Ge₅Si₄C in Imm2, orthorhombic | GFN1-xTB (tight binding) | atomic volume: 20.2 Å^3/atom
γ-MgH₂ in Pbcn, orthorhombic, uniaxial strain ε = +1.6% along [010] | DFT (PBEsol) | directionally averaged hole effective mass (harmonic mean): 1.156 m₀ | strain energy: 0.488 meV per atom | uniaxial tensile stress (negative in compression): 1.102 GPa
NaInO₂ in R-3m, rhombohedral, uniaxial strain ε = -2.4% along [1-100] | r2SCAN meta-GGA | atomic volume: 12.2 Å^3/atom
CdO in Fm-3m, cubic | rev-vdW-DF2 (remark: doubtful: two programs disagree under rev-vdW-DF2) | Poisson's ratio ν_H in the Hill approximation: 0.342
Ta6HfRu in Pmmm | MACE-MPA-0 (machine-learned potential) | atomic volume: 17.9 Å^3/atom
C40 TaSi2 in P6422 | SCAN | DOS within ~0.2 eV of E_F: 0.337 states/eV per atom
Lu2O3 in Cmcm | DFT (PBEsol) | strong-absorption edge at α = 10 × 10⁴ cm⁻¹: 3.761 eV | reflectance (589 nm): 16.01 % | n at 589 nm: 2.334 | k at 589 nm: 0.000 | n at 193 nm: 2.798 | k at 193 nm: 0.887; vs measured: Lu2O3 (Ia-3): refractive index = 1.9349 (at 589 nm)
YOI in R-3m, rhombohedral | rev-vdW-DF2 | atomic volume: 23.4 Å^3/atom
SrNiMnGe2 in I-4m2, -1.5% biaxial strain in the (110) plane | PBEsol+DMFT | largest screened d-shell local moment in the paramagnetic phase: 2.410 μ_B | largest instantaneous d-shell magnetic moment: 2.910 μ_B
PdPtSn2S6 in Cm | r2SCAN+rVV10 | volumetric mass density: 5.189 g/cm^3 | mean nearest-neighbour distance: 2.365 Å | cell parameter a: 14.82 Å | b: 3.592 Å | cell parameter along the c axis: 9.301 Å | conventional unit-cell parameter β: 109.0 degrees
cubic perovskite SrSiO₃, under biaxial strain of -0.5% in the (001) plane | DFT-LDA | strain energy: 0.613 meV per atom | average in-plane stress (tensile positive): -2.035 GPa
WMn₂Ge in P4/mmm, tetragonal, under biaxial strain of +2.25% in the (001) plane | HSE06 hybrid DFT | DOS within ~0.2 eV of E_F: 0.149 states/eV per atom
C13H11Br2N2Sb in Cm | r2SCAN meta-GGA | atomic volume: 13.0 Å^3/atom; vs measured: volume = 12.23 Å³/atom (120 K, diffraction)
C₂₈H₁₄S₂ in P-1, triclinic | r2SCAN meta-GGA (remark: doubtful: it includes the strain energy of another functional's geometry) | formation enthalpy: -0.02 eV atom⁻¹
C10H2F4O2Te in P-1 | r2SCAN+D3(BJ) | atomic volume: 12.3 Å^3/atom
LaNi₂Sb₂ in I4/mmm, tetragonal | DFT (PBEsol) | lowest optical-branch frequency at the BZ center (negative for an imaginary mode): -41.74 cm⁻¹
BiTaO₄ in Cmc2₁, orthorhombic | DFT (PBEsol) | directionally averaged hole effective mass (harmonic mean): 1.356 m₀
ordered NiS₀.₅Se₀.₅ in I-4m2, tetragonal | PET-OMat-S (machine-learned potential) | bulk modulus: 92 GPa
PtNi₂Ge₄ in R-3m, rhombohedral | r2SCAN meta-GGA | formation enthalpy: -0.27 eV atom⁻¹
RhAg₃Cu₄ in P2/m, monoclinic | DFT (PBEsol) | DOS within ~0.2 eV of E_F: 0.463 states/eV per atom | Voigt–Reuss–Hill shear modulus: 52.66 GPa | E_Hill: 142.1 GPa | Poisson's ratio ν_H in the Hill approximation: 0.349 | isotropic aggregate V_P: 4.698 km s⁻¹ | transverse acoustic velocity v_T in polycrystalline form: 2.262 km s⁻¹
Ti2Sn in P63/mmc, -1.5% uniaxial strain along [11-20] | r2SCAN+rVV10 | DOS within ~0.2 eV of E_F: 0.468 states/eV per atom | strain energy: 2.322 meV per atom | uniaxial tensile stress (negative in compression): -2.748 GPa
CaNbVO₆ in P1, triclinic | MACE-MPA-0 (machine-learned potential) | atomic volume: 13.6 Å^3/atom
Li₈Zn in I4/mmm, tetragonal | AM05 | lowest optical-branch frequency at the BZ center (negative for an imaginary mode): 123.7 cm⁻¹
Co₃Ni₅B₈ in Cm, monoclinic | r2SCAN meta-GGA | computed electronic band gap: 0.00 eV
K2InBiI6 in R3 | TASK | directionally averaged hole effective mass (harmonic mean): 0.290 m₀
Zn3STe2 in P3m1, +1% uniaxial strain along [1-100] | AK13 | directionally averaged hole effective mass (harmonic mean): 0.431 m₀
LaAu₂Zn₂ in I4/mmm, tetragonal | HSE06 hybrid DFT | DOS within ~0.2 eV of E_F: 0.517 states/eV per atom
MgTiAu₄ in Cmmm, orthorhombic | DFT (PBEsol) | formation enthalpy: -0.51 eV atom⁻¹
Cu₂HgTiS₄ in I-42m, tetragonal, uniaxial strain ε = +2.25% along [100] | DFT (PBEsol) (remark: doubtful: the gap is so narrow that the bands may be inverted) | directionally averaged hole effective mass (harmonic mean): 0.565 m₀
TaMnSe₅ in P2₁/m, monoclinic | rVV10 (remark: not the ground state) | net magnetization: 0.52 μB per atom
FeMnAl₂ in P4/mmm, tetragonal | SevenNet-0 (machine-learned potential) | atomic volume: 12.1 Å^3/atom
MnNi2Ga in P4/mmm | r2SCAN meta-GGA (remark: doubtful: it relaxed to a cell whose proportions differ from the given one's by over 8%) | formation enthalpy: -0.37 eV atom⁻¹; vs measured: MnNi2Ga (Fm-3m): formation enthalpy = -119.2 kJ/mol (298 K, direct reaction calorimetry)